## Zn2Ga3AlO8 (R-3m, no. 166)
SevenNet-l3i5 (machine-learned potential) results
bulk modulus: 173 GPa

## LuGaO3 (R32, no. 155)
LDA (VWN) results
electron effective mass: 0.31 m_e

## In3Al4Sb7 (R3m, no. 160)
PET-OMAD-S (machine-learned potential) results
elastic constant C44: 21.57 GPa
Poisson's ratio (Hill average): 0.273
Vickers hardness (empirical estimate): 3.688 GPa
longitudinal speed of sound in a polycrystal: 3.978 km/s
transverse speed of sound in a polycrystal: 2.224 km/s
elastic Debye temperature: 233.8 K

## As2OSeS (P1, no. 1), -2.4% biaxial strain in the (010) plane
rVV10 results
lowest optical phonon at the zone centre (negative if imaginary): 47.91 cm⁻¹

## LaYCu2Si2 (P-3m1, no. 164)
r2SCAN results
formation energy: -0.72 eV/atom

## β-GaSe (P63/mmc), at 0.5 GPa
GW (G0W0 from HSE06) results
theoretical smallest direct gap: 2.434 eV
measured: GaSe (P63/mmc) at ambient pressure: smallest direct gap 1.97 eV (powder, diffuse reflectance)

## HgMn4S2Te3 (R3m), on the lattice of HgZn4S2Te3
MS0 results
magnetic moment: 1.99 μB/atom

## Gd3GaO (P-4m2, no. 115)
HSE06 results
formation energy: -1.37 eV/atom

## LaYPd2O5 (Pm, no. 6)
SevenNet-0 (machine-learned potential) results
transverse speed of sound in a polycrystal: 2.386 km/s
elastic Debye temperature: 334.7 K

## La2BiO2 (I4/mmm, no. 139), +1.6% biaxial strain in the (001) plane, other dimensions held
r2SCAN results
theoretical band gap: 0.00 eV

## LaYO3 (P-6m2)
HSE06 results
theoretical band gap: 3.17 eV

## TiNbMo2O6 (R3, no. 146)
SOGGA results
remark: doubtful: it includes the strain energy of another functional's geometry
formation energy: -2.10 eV/atom